Simulation summary

At the PET-MAD-S 1.6 (machine-learned potential) level, HfNb$_2$Mo$_3$N$_6$ in P3m1, trigonal (-3% uniaxial strain along [1-100]) shows a volume of 10.4 Å³/atom.
According to LDA, alpha-GeSe in Pnma (-1.5% uniaxial strain along [001]) (remark: doubtful: it relaxed to a cell whose proportions differ from the given one's by over 8%) has a volume of 21.3 Å³/atom. Measurements on unstrained GeSe (Pnma) find a volume of 22.57 Å³/atom (diffraction).
At the Tersoff (force field) level, GeSi4 in Cm shows a volume of 20.5 Å³/atom.
According to PBE, Sc2InAlO6 in R3 has a volume of 11.4 Å³/atom.
According to PET-OMAD-S (machine-learned potential), ordered Mg$_{0.25}$Zn$_{0.75}$Te in I-42m, tetragonal has a volume of 29.3 Å³/atom.
At the PET-OMat-S (machine-learned potential) level, LaTaSe$_4$ in Cmc2$_1$, orthorhombic (at 1 GPa) shows a volume of 26.2 Å³/atom.
At the PET-MAD-S 1.6 (machine-learned potential) level, Rb$_6$AuCuO$_2$ in P-6m2, hexagonal (+3.6% biaxial strain in the (0001) plane) shows a volume of 36.8 Å³/atom.
According to vdW-DF-C09, CoNbSe$_4$ in P-6m2, hexagonal (-0.5% biaxial strain in the (0001) plane) has a volume of 19.4 Å³/atom.
According to WC, RuNiCuAl in P4mm, tetragonal (-1% uniaxial strain along [001]) has a volume of 12.2 Å³/atom.
According to PBE, BaCd$_2$P$_2$ in P-3m1, trigonal (-0.8% biaxial strain in the (0001) plane) has a volume of 25.8 Å³/atom.
According to r2SCAN, Ti$_3$CN$_2$ in Fmmm, orthorhombic has a volume of 9.7 Å³/atom.
According to revPBE, ordered Ge$_{0.5}$Si$_{0.5}$O$_2$ in Cmmm, orthorhombic has a volume of 9.1 Å³/atom.